Li2TlRhO4 [P2/m]
functional: HSE06
formation enthalpy: -1.20 eV/atom

monoclinic ClN₂Sr₂ [C2/c]
functional: LDA
electronic density of states near the Fermi level (within about 0.2 eV): 0.448 states/eV per atom

hexagonal Ru₃Ti [P6₃/mmc]
functional: r2SCAN
remark: doubtful
phonon-limited in-plane resistivity ρ_ab at 300 K: 80.58 μΩ-cm
phonon-limited resistivity along the c axis at 300 K: 44.10 μΩ-cm
electron-phonon coupling constant λ: 1.503
electronic MFP λ_e (T = 300 K): 1.356 nm

Li2ThSnSe4 [P2/m]
functional: r2SCAN
remark: doubtful
orientationally averaged electronic relative permittivity ε_r,∞: 7.743
polarization-averaged long-wavelength refractive index: 2.783

MoIr3 [P63/mmc], +2.4% biaxial strain in the (11-20) plane
functional: PET-MAD-S 1.6 (machine-learned potential)
volume per atom: 15.0 Å³ per atom
experiment: unstrained MoIr3 (P63/mmc): volume 14.29 Å³/atom (diffraction)

B7NP6 [I-4m2]
functional: HSE06
density: 3.052 g/cc
mean nearest-neighbor separation: 1.898 angstrom
a: 3.120 angstrom
cell length c: 30.79 angstrom
average distance from the B site to its 4 nearest neighbors: 1.911 angstrom

tetragonal RhTi₂V [P4/mmm]
functional: PET-OMat-S (machine-learned potential)
polycrystalline shear modulus in the Voigt-Reuss-Hill approximation: 57.98 GPa
Young's modulus E in the Hill approximation: 155.0 GPa
elastic tensor component C11: 211.1 GPa
elastic tensor component C12: 150.4 GPa
elastic tensor component C13: 114.3 GPa
elastic tensor component C33: 243.3 GPa

LiNO2 [Imm2]
functional: RPA@r2SCAN
formation enthalpy: -0.93 eV/atom
experiment: LiNO2 (phase not stated): formation enthalpy -372.4 kJ/mol, or -0.9649 eV/atom (298 K)

rhombohedral BiBr₆CsNa₂ [R3], -2.4% biaxial strain in the (0001) plane
functional: WC
computed minimum direct band gap: 3.529 eV

monoclinic ordered GdInSe₂.₅S₀.₅ [Cm]
functional: HSE06+D3(BJ)
harmonic mean of the directional hole effective masses: 0.433 m₀
maximum local spin moment: 7.027 Bohr magnetons

trigonal ordered W₀.₅Mo₀.₅SiC₂ [P3m1], +1% uniaxial strain along [0001]
functional: HSE06
computed E_g: 0.00 eV

tetragonal Cu₄Lu₄O₄SSe₃ [P4mm]
functional: PET-OMAD-S (machine-learned potential)
remark: doubtful: it relaxed to a cell whose proportions differ from the given one's by over 8%
volume per atom: 15.1 Å³ per atom

rhombohedral RbSeTeY [R3m]
functional: DD-RSH-CAM
computed E_g: 2.54 eV

hexagonal CaCo₃GeSn [P-6m2]
functional: PBEsol+SOC
electronic density of states near the Fermi level (within about 0.2 eV): 0.988 states/eV per atom

RbAgS [P4/nmm]
functional: PBEsol
remark: doubtful
ε(0): 15.4

TeS2 [R-3m], -2% biaxial strain in the (0001) plane
functional: LDA
frequency of the lowest Γ-point optical mode (negative values denote imaginary frequencies): 127.9 cm⁻¹

orthorhombic O₄Sc₂Sr [Ama2], +0.5% biaxial strain in the (010) plane
functional: HSE06
computed E_g: 4.93 eV

3R-Se₂W, -0.5% biaxial strain in the (0001) plane
functional: RS-DDH
computed E_g: 1.45 eV
experiment: unstrained Se2W (2H, P63/mmc): band gap 1.2 eV (bulk, indirect)

monoclinic Ba₂Bi₂O₂Te₃ [C2/m]
functional: HSE06
volume per atom: 30.7 Å³ per atom

Ti2CB [P-3m1]
functional: SevenNet-0 (machine-learned potential)
formation enthalpy: -0.67 eV/atom

Al6PAs2Sb3 [P3m1], -0.75% biaxial strain in the (0001) plane
functional: PET-OMat-S (machine-learned potential)
volume per atom: 26.0 Å³ per atom

1T-VSe2 [P-3m1]
functional: r2SCAN+D3(BJ)
volume per atom: 20.3 Å³ per atom

AlGa5N6 [R3]
functional: PBEsol
volume per atom: 11.2 Å³ per atom

trigonal Al₃Nb₂Pt [P3m1]
functional: r2SCAN+SOC
formation enthalpy: -0.26 eV/atom